formula	space group	system	functional	result	measured
Al2 Bi1 La1 O6	No. 44	-	DFT (PBE)	mean electron mass 0.37 m_e	-
Cu1 Na1 O1	No. 139	-1.5% uniaxial deformation along [100]	DFT (PBE)	lattice constant c 4.757 Å; density 3.643 g/cm³; mean distance to the nearest neighbour 2.027 Å; shortest distance from O to its first shell of neighbours 1.848 Å; longest distance from O to its first shell of neighbours 1.849 Å; mean transverse strain 0.460 %	unstrained Cu1 Na1 O1 (I4/mmm): a = 8.87, c = 4.67 Å (diffraction)
Ag1 Fe1 H4	No. 65	-	rev-vdW-DF2	density of states within about 0.2 eV of the Fermi level 0.518 states/eV per atom; spin polarisation near the Fermi level -71.30 %; largest spin moment on one atom 1.840 μB	-
In3V3N8	Pm	+3.6% biaxial strain in the (001) plane	DFT (PBE)	longest distance from N to its first shell of neighbours 2.347 Å; strain normal to the (001) plane -4.434 %	-
Pb2Hf2N3F3	Pmmm	-	PET-OMat-S (machine-learned potential)	volume 15.1 Å³/atom	-
Fe1 Te2 Zr6	No. 189	-1.5% uniaxial deformation along [1-100]	DFT (PBEsol)	lattice constant a 7.660 Å; lattice constant c 3.573 Å; density 7.773 g/cm³; mean distance to the nearest neighbour 2.773 Å; shortest distance from Te to its first shell of neighbours 2.932 Å; longest distance from Te to its first shell of neighbours 3.015 Å	unstrained Fe1 Te2 Zr6 (P-62m): a = 7.757, c = 3.625 Å (powder XRD)
N2 Ta1 V1	No. 44	-4.5% uniaxial deformation along [010]	DFT (PBE)	longest distance from V to its first shell of neighbours 2.190 Å; mean transverse strain 0.846 %	-
Hf1 O6 Sr2 Zr1	No. 12	-	SevenNet-0 (machine-learned potential)	shear modulus (Hill average) 82.25 GPa; Young's modulus (Hill average) 210.0 GPa; Poisson's ratio (Hill average) 0.276; longitudinal speed of sound in a polycrystal 6.475 km/s; transverse speed of sound in a polycrystal 3.600 km/s; elastic Debye temperature 493.4 K	-